First-principles data

At the DFT-PBEsol level, Ca4 Se1 Sn2 Te7 (Pm, No. 6) shows a volume of 30.9 Å³/atom. At the hybrid DFT (HSE06) level, Mo1 Ta2 V3 (R3̄m, No. 166) shows a volume of 15.3 Å³/atom. According to r2SCAN-L, Cr1 Ir1 Ta2 (P4/mmm, No. 123) (-3.6% biaxial strain in the (001) plane) has a volume of 15.1 Å³/atom. According to PET-OMat-S (machine-learned potential), Hf1 Pt4 W1 (Pmmm, No. 47) has a volume of 16.2 Å³/atom. At the PET-OMAD-S (machine-learned potential) level, Ag5 Cd1 (P4/mmm, No. 123) shows a volume of 17.1 Å³/atom. According to DFT (r2SCAN), Al1 Co2 Ni1 (P4/mmm, No. 123) has a volume of 11.3 Å³/atom. At the DFT-PBEsol level, Ag2 Ga1 Zn1 (Fmmm, No. 69) shows a volume of 15.8 Å³/atom. At the GFN1-xTB (tight binding) level, Pt (Fm3̄m, No. 225) (+1% biaxial strain in the (110) plane) shows a volume of 17.2 Å³/atom. In experiments on unstrained Pt (Fm-3m), the volume is 15.09 Å³/atom (diffraction). At the DFT-PBEsol level, C4 Co4 Lu3 Y1 (I4̄2m, No. 121) shows a volume of 13.9 Å³/atom. At the HSE06+D3(BJ) level, Br4 V1 Zn1 (C2/m, No. 12) (remark: not the ground state) shows a volume of 24.4 Å³/atom. At the rev-vdW-DF2 level, Sn2Sc2Se5 (P-3m1) shows a volume of 25.7 Å³/atom. According to Hartree-Fock, Ca2 Cl6 Sr1 (P6̄2m, No. 189) has a volume of 26.5 Å³/atom.